DFT results

HgZn3S4 (0 1 0) (No. 8), 9.8-Å-thick slab; PBEsol+D3(BJ); electron affinity: 3.81 eV
CdAs (Pbca), (001) surface, 12.2 Å film; PBE; electron affinity: 4.12 eV
ZnTe (1 1 0), 17.3-Å-thick slab; PBE0@PBE; electron affinity: 2.81 eV; vs lab value: ZnTe (cubic, F-43m): electron affinity 3.5 eV
α-GeSe, two-dimensional crystal, 1-layer; r2SCAN+rVV10 (remark: doubtful: it relaxed to a cell whose proportions differ from the given one's by over 8%); electron affinity: 3.33 eV; vs lab value: GeSe (Pnma): electron affinity 4.27 eV (ionisation energy less the band gap)
wurtzite BN (10-10), 11.0-Å-thick slab; PBEsol; electron affinity: 2.71 eV; vs lab value: BN (cubic, F-43m): electron affinity -0.3 eV
Hf3S5Se (Cm), sheet, 2 layers; rVV10; electron affinity: 5.26 eV
PbO (No. 31), two-dimensional crystal, 1-layer; LDA; electron affinity: 2.76 eV
Cd2ZnCl6 (No. 12), two-dimensional crystal, 1-layer; PBEsol+D3(BJ); electron affinity: 3.96 eV